First-principles data

ordered PbZr0.5Ti0.5O3 (space group P4/mmm) (relaxed from Cmmm) was studied in LDA (remark: doubtful: it includes the strain energy of another functional's geometry), where its energy of formation equals -2.66 eV per atom.
Within PET-MAD-S 1.6 (machine-learned potential), RuCo2Ni2Si10 (space group I4mm) (at 12 GPa) is found to have a volume of 12.3 Å³ per atom.
Within PBEsol, Ga2B2N3P (space group Amm2) is found to have a volume of 10.1 Å³ per atom.
Within PBE, InAlPSb (space group Pmm2) (-1.5% biaxial strain in the (010) plane) is found to have a volume of 27.3 Å³ per atom.
Within PBEsol, YLuScAlO6 (space group R3) (keeping the LuInScAlO6 lattice) is found to have a mean electron mass of 2.02 electron masses.
PbCaZrRuO6 (space group F-43m) was studied in PBE, where its density equals 6.720 g/cm³, its mean distance to the nearest neighbour equals 2.161 Å, its lattice constant a equals 8.090 Å and its mean distance from the Ru site to its 6 nearest neighbours equals 1.974 Å.
Within LDA, PbHgSTe (space group Pmm2) is found to have a density of states within about 0.2 eV of the Fermi level of 0.072 states/eV per atom, a shear modulus (Hill average) of 17.43 GPa, a Young's modulus (Hill average) of 44.76 GPa, a Poisson's ratio (Hill average) of 0.284, a longitudinal speed of sound in a polycrystal of 2.606 km/s and a transverse speed of sound in a polycrystal of 1.432 km/s.
As measured, Mo (Im-3m) at ambient pressure has a volume of 15.59 Å³/atom (diffraction). Within PET-OMat-S (machine-learned potential), Mo (at a pressure of 4 GPa) is found to have a volume of 15.5 Å³ per atom.